Within GGA-PBEsol, Cu3AgGe2S6 (P1) is found to have a volume of 18.8 Å³/atom.
9R-BaGeO3 was studied in GGA-PBEsol, where its volume equals 12.9 Å³/atom.
Within HSE06+D3, As4SeS3Br4 (Cm) is found to have a volume of 27.7 Å³/atom.
Within GGA-PBEsol, orthorhombic Zr3TiVN5 (Imm2) (remark: not the ground state) is found to have a volume of 10.8 Å³/atom.
Within GGA-PBEsol, tetragonal ZnHgBa4Cu2O8 (I4/mmm) is found to have a volume of 17.4 Å³/atom.
Within r²SCAN, hexagonal HfOsAs (P-62m) is found to have a volume of 16.2 Å³/atom.
Within PET-OMat-S (machine-learned potential), monoclinic Sc6GeTe3S2 (C2) is found to have a volume of 22.3 Å³/atom.
monoclinic Sr2NiGe2 (C2/m) was studied in GGA-PBEsol, where its volume equals 23.4 Å³/atom.
Within EAM (force field), tetragonal AuCu3Al2 (I4_1/amd) is found to have a volume of 14.6 Å³/atom.
Measurements on AlAs (F-43m) find a volume of 22.67 Å³/atom (diffraction). B8 AlAs was studied in DFT-LDA, where its volume equals 17.8 Å³/atom.
Experimentally, NaSbS2 (P-1) has a volume of 23.95 Å³/atom (diffraction). Within HSE, monoclinic NaSbS2 (C2/c) is found to have a volume of 24.5 Å³/atom.
Experimentally, LaZn4 (Cmcm) has a volume of 20.01 Å³/atom (296 K, diffraction). LaZn4 (Cmcm) was studied in SOGGA, where its volume equals 18.6 Å³/atom.
orthorhombic TiMoGe4 (Pmn2_1) was studied in TPSS, where its volume equals 16.2 Å³/atom.
monoclinic Ta2S3 (P2_1/m) was studied in GGA-PBEsol, where its volume equals 17.1 Å³/atom.
Within PET-MAD-S 1.6 (machine-learned potential), monoclinic Rb2TeBr2Cl2I2 (C2/m) is found to have a volume of 37.3 Å³/atom.
Within GGA-PBEsol, rhombohedral MgBe2Zn2S5 (R3m) is found to have a volume of 17.8 Å³/atom.
tetragonal Mn2Pd3Cu (P4/mmm) was studied in r²SCAN (remark: not the ground state), where its volume equals 14.4 Å³/atom.
Within HSE, orthorhombic Li5AgCu (Imm2) is found to have a volume of 16.3 Å³/atom.
monoclinic Ba2ZnAsSb (P2_1/m) was studied in GGA-PBEsol, where its volume equals 33.7 Å³/atom.
As measured, PbBi2S4 (Pnma) has a volume of 25.03 Å³/atom (diffraction). rhombohedral PbBi2S4 (R-3m) was studied in r2SCAN+rVV10, where its volume equals 26.1 Å³/atom.
Within r2SCAN-L, hexagonal Zr6RuSi2 (P-62m) is found to have a volume of 19.8 Å³/atom.
Within SevenNet-l3i5 (machine-learned potential), orthorhombic Ba3SrPt8Ge2Sb6 (Fmm2) is found to have a volume of 24.0 Å³/atom.
BeMg3S4 (I-42m) was studied in GGA-PBEsol, where its volume equals 20.2 Å³/atom.
Within HSE, monoclinic Ba2SrCaS4 (P2/m) is found to have a volume of 29.0 Å³/atom.
As measured, CuO (C2/c) has a volume of 10.11 Å³/atom (diffraction). Within GGA-PBEsol, tetragonal CuO (P4_2/mmc) is found to have a volume of 10.7 Å³/atom.
Ti7Fe5Co (Cm) was studied in r²SCAN (remark: doubtful), where its volume equals 14.1 Å³/atom.
Within GGA-PBEsol, orthorhombic La2Sr2Zn (Fmmm) is found to have a volume of 37.5 Å³/atom.
rhombohedral CoPd2PtSe6 (R-3) was studied in r2SCAN+rVV10, where its volume equals 19.1 Å³/atom.
triclinic LiTaNb2O8 (P-1) was studied in GGA-PBEsol, where its volume equals 11.4 Å³/atom.
Ti6Co2NiPd3 (Cmmm) was studied in SevenNet-l3i5 (machine-learned potential), where its volume equals 14.6 Å³/atom.
Within HSE, orthorhombic Cd3STe2 (Imm2) is found to have a volume of 31.7 Å³/atom.
Within SevenNet-l3i5+D3(BJ) (machine-learned potential), monoclinic In2Al2P3Sb (Cm) is found to have a volume of 24.7 Å³/atom.